Computed values

| compound | symmetry | system | functional | result | measured |
|---|---|---|---|---|---|
| GeTiO4 | Cmmm, orthorhombic | - | PBEsol | ΔE_f -2.42 eV per atom | - |
| MgLaRhSi2 | I-4m2 | - | PBEsol | electronic DOS in a window of about ±0.2 eV centered on the Fermi energy 0.422 states/eV per atom; G_Hill 62.65 GPa; Young's modulus (Voigt–Reuss–Hill average) 158.4 GPa; elastic stiffness constant C11 163.7 GPa; elastic stiffness constant C12 88.54 GPa; elastic stiffness constant C13 77.56 GPa | - |
| Al5P3Sb2 | R3m | on the lattice of Ga5P3Sb2 | PBEsol0 | computed min. direct gap 1.893 eV | - |
| BaNa2SnS2Se2 | C2, monoclinic | - | PET-OMAD-S (machine-learned potential) | lowest Γ-point phonon frequency excluding acoustic modes (imaginary reported as negative) 38.37 cm^-1 | - |
| ceria (ceric oxide) | Fm-3m, cubic | under biaxial strain of +0.5% in the (111) plane | DD-r²SCANH | computed min. direct gap 3.392 eV | unstrained CeO2 (fluorite, Fm-3m): smallest direct gap = 3.37 eV (powder, diffuse reflectance) |
| K3La2TbS6 | C2/m, monoclinic | - | LDA+U | maximum spin magnetic moment on a single atom 5.904 Bohr magnetons | - |
| SnGeSe4 | I-4, tetragonal | - | PET-OMat-S (machine-learned potential) | mean atomic volume 32.3 Å3/atom | - |
| lutetium oxyselenide (Lu2O2Se) | P-3m1, trigonal | - | r2SCAN | mean atomic volume 16.2 Å3/atom | - |